{"formula": "hexagonal Zr6CoSn2", "sg": "No. 189", "xc": "r2SCAN meta-GGA", "shear modulus [GPa]": 58, "Young's modulus [GPa]": 149}
{"formula": "orthorhombic AlGeF5", "sg": "No. 19", "xc": "r2SCAN meta-GGA", "bulk modulus [GPa]": 29}
{"formula": "monoclinic Cu2MnTi2O8", "sg": "No. 5", "xc": "r2SCAN+U", "remark": "without LO-TO splitting", "highest zone-center phonon [cm⁻¹]": 725}
{"formula": "orthorhombic ZnGa2GeN4", "sg": "No. 31", "case": "temperature: 300", "xc": "r2SCAN meta-GGA", "lattice thermal conductivity along c at 300 K by the Boltzmann equation in r2SCAN [W/(m K)]": 95.45}
{"formula": "cubic In7Si2O8(311) slab", "sg": "No. 225", "xc": "GGA-PBEsol", "remark": "perhaps lowered by a distortion", "surface energy [J/m²]": 0.26}
{"formula": "ZrTaTe6", "sg": "Pm", "xc": "r2SCAN+D4", "shear modulus [GPa]": 22, "Young's modulus [GPa]": 55}
{"formula": "orthorhombic Ni2SnAs", "sg": "No. 59", "case": "spin-orbit: if heavy", "xc": "Ziman's formula (on r2SCAN's electron-phonon coupling, with PBEsol's spin-orbit correction)", "rise of the phonon-limited resistivity with temperature at 300 K in r2SCAN, with any correction for spin-orbit coupling [% per K]": 0.355}
{"formula": "orthorhombic trisodium nitride", "sg": "No. 62", "xc": "r2SCAN meta-GGA", "shear modulus [GPa]": 15, "Young's modulus [GPa]": 37}
{"formula": "cubic TiS2", "sg": "Fd-3m", "case": "no spin", "xc": "r2SCAN+rVV10", "density [g/cm³]": 3.21, "cohesive energy [eV/atom]": 5.19, "states at Fermi level [per eV per atom]": 0.027, "observed": "TiS2 (C6, P-3m1): density = 3.27 g/cm³; TiS2 (P-3m1): cohesive energy = 4.94 eV per atom (heats of formation)"}
{"formula": "monoclinic LiNiCr(PO4)2", "sg": "No. 8", "xc": "r2SCAN+U", "density [g/cm³]": 3.94, "energy above competing phases [meV/atom]": 13}
{"formula": "rhombohedral Sr2CuO2Cl", "sg": "No. 166", "xc": "HSE06+D3", "calculated least direct gap [eV]": 4.28, "calculated band gap with spin-orbit coupling [eV]": 4.20, "density [g/cm³]": 4.13, "energy above competing phases [meV/atom]": 38}
{"formula": "PbSn2As2", "sg": "R-3m", "xc": "r2SCAN meta-GGA", "spin polarisation of the current, negative for the minority spin [%]": 0.00, "lowest plasma frequency of any direction [eV]": 3.99, "highest plasma frequency of any direction [eV]": 4.96, "resistivity times mean free path [10⁻¹⁶ Ω m²]": 24.4, "resistivity times mean free path, along the best axis [10⁻¹⁶ Ω m²]": 19.8, "resistivity times mean free path, along the worst axis [10⁻¹⁶ Ω m²]": 27.6}
{"formula": "Al2TeSe4", "sg": "I4/m", "xc": "HSE06+D3", "formation energy [eV per atom]": -0.70}
{"formula": "Mg5WC4", "sg": "Pmmn", "case": "(021) surface", "xc": "r2SCAN meta-GGA", "surface energy [J/m²]": 1.61}
{"formula": "LaDyTi2O5S2", "sg": "I4mm", "xc": "r2SCAN meta-GGA", "remark": "without LO-TO splitting", "highest zone-center phonon [cm⁻¹]": 886}
{"formula": "orthorhombic Mn3Al4Ge2", "sg": "No. 43", "xc": "r2SCAN meta-GGA", "formation energy [eV per atom]": -0.13}
{"formula": "GeSiTe", "sg": "Cmcm", "xc": "r2SCAN+D4, with independent particles", "film's extinction coefficient k at 365 nm": 1.54, "film's refractive index n at 365 nm": 4.10}
{"formula": "monoclinic ZnSi2PN5(100) slab", "sg": "No. 4", "xc": "r2SCAN meta-GGA", "ionization energy [eV]": 5.26}
{"formula": "AlSiS", "sg": "R-3m", "xc": "r2SCAN+D4", "formation energy [eV per atom]": -0.68}
{"formula": "trigonal Nb4C3Cl2", "sg": "No. 164", "case": "spin-orbit: if heavy", "xc": "r2SCAN with the coupling to phonons", "Sommerfeld coefficient γ in r2SCAN, with any correction for spin-orbit coupling [mJ/(mol K²)]": 12.09}
{"formula": "monoclinic Ca4Ti2Ta3N9", "sg": "No. 10", "xc": "r2SCAN meta-GGA", "volume [Å³ per atom]": 11.6}
{"formula": "tetragonal Ga5Sb4P", "sg": "No. 82", "xc": "r2SCAN meta-GGA", "shear modulus [GPa]": 38, "Young's modulus [GPa]": 94}
{"formula": "Mg5ZnSn6Sb12", "sg": "I-4", "case": "(106) surface", "xc": "r2SCAN meta-GGA", "remark": "may be polar", "surface energy [J/m²]": 0.54}
{"formula": "monoclinic TaNiB2(11-2) slab", "sg": "No. 12", "case": "no spin", "xc": "GGA-PBEsol", "surface energy [J/m²]": 3.02}
{"formula": "rhombohedral Sc4B4CO", "sg": "No. 160", "xc": "GGA-PBEsol", "magnetic moment [μB per atom]": 0.00}
{"formula": "Sn3Ge5Si2O20", "sg": "Cmm2", "case": "(111) surface", "xc": "r2SCAN meta-GGA", "surface energy [J/m²]": 1.00}
{"formula": "Ti2O3", "sg": "P21/c", "xc": "r2SCAN+U", "largest atomic moment [μB]": 0.65, "magnetisation [T]": 0.00, "lead of parallel spins over the best other order [meV per magnetic atom]": -10.9}
{"formula": "monoclinic SnGeO4(11-1) slab", "sg": "No. 13", "xc": "r2SCAN meta-GGA", "surface energy [J/m²]": 1.40}
{"formula": "V5S8", "sg": "C2/m", "xc": "time-dependent r2SCAN", "main peak of electron energy loss by TDDFT [eV]": 22.6}
{"formula": "Tb2BeAl2B7", "sg": "Amm2", "xc": "r2SCAN meta-GGA", "phonon-limited resistivity at 300 K [μΩ cm]": 12.2}
{"formula": "Bi2O2(TeO3)", "sg": "Cmce", "xc": "HSE06 hybrid DFT", "calculated least direct gap [eV]": 2.96, "calculated band gap with spin-orbit coupling [eV]": 2.90, "observed": "Bi2O2(TeO3) (Aem2): band gap = 3.21 eV"}
{"formula": "LuCuZnAs2", "sg": "P2/m", "xc": "r2SCAN meta-GGA", "density [g/cm³]": 8.02, "energy above competing phases [meV/atom]": 27, "cohesive energy [eV/atom]": 3.83}